Simulation summary

At the PBE+SOC level, cubic strontium zirconate shows a calculated minimum direct band gap of 3.509 eV.
At the optB88-vdW level, Sn3MgO4 [Amm2] (+1.6% biaxial strain in the (001) plane, other dimensions held) shows a calculated minimum direct band gap of 2.039 eV.
According to HSE06@PBE, HfWO5 [C2] (+3.6% biaxial strain in the (100) plane) has a calculated minimum direct band gap of 4.076 eV.
At the GLLB-SC level, CuPt-ordered GaAlAs$_2$ shows a calculated minimum direct band gap of 1.284 eV.
According to vdW-DF-C09, ScCu$_2$GaO$_4$ (scandium copper gallium oxide) [P2/m, No. 10] has a calculated minimum direct band gap of 1.511 eV.
According to rev-vdW-DF2, Sc2Ge2S5 [P-3m1] has a calculated minimum direct band gap of 0.944 eV.
At the DFT-PBEsol level, CaMg$_2$Sb$_2$ (calcium magnesium antimonide) [P$\bar{3}$m1, No. 164] (biaxial ε$_∥$ = -0.75%, (0001) plane) shows a calculated minimum direct band gap of 1.525 eV.
According to DFT-r2SCAN, Sr$_3$HfZrO$_7$ (strontium hafnium zirconium oxide) [I4mm, No. 107] has a calculated minimum direct band gap of 4.066 eV.
At the vdW-DF-C09 level, ZrTiO4 [Cmmm] (+1% biaxial strain in the (001) plane, other dimensions held) shows a calculated minimum direct band gap of 2.197 eV. Experimentally, unstrained ZrTiO4 (alloy, Pbcn) has a band gap of 3.65 eV (diffuse reflectance at room temperature).
At the GW (G0W0 from PBEsol) level, InAlO$_3$ (indium aluminum oxide) [R3c, No. 161] ((10$\bar{1}$0) biaxial strain, ε$_∥$ = +1%, ε$_⊥$ = 0) shows a calculated minimum direct band gap of 3.724 eV.
At the r2SCAN+rVV10 level, Al1 B5 N6 [P$\bar{6}$m2, No. 187] shows a calculated minimum direct band gap of 3.217 eV.
According to HSE06@PBE, a sheet of Tl4O3 (-2% biaxial strain in its plane) has a calculated minimum direct band gap of 2.183 eV.
According to r2SCAN+rVV10, boron oxide [R$\bar{3}$c, No. 167] has a calculated minimum direct band gap of 5.772 eV.
According to PBE+D3(BJ), La2Cl3I3 [Amm2] (+0.75% uniaxial strain along [100]) has a calculated minimum direct band gap of 1.898 eV.
According to GW (G0W0 from PBEsol), titanium orthosilicate [P6$_3$mc, No. 186] (biaxial ε$_∥$ = +1%, (0001) plane) has a calculated minimum direct band gap of 7.112 eV.
According to DFT-PBEsol, monoclinic indium germanate (under uniaxial strain of +1% in the [001] direction) has a calculated minimum direct band gap of 1.975 eV. Experiment gives unstrained In2Ge2O7 (C2/m) a band gap of 4.43 eV.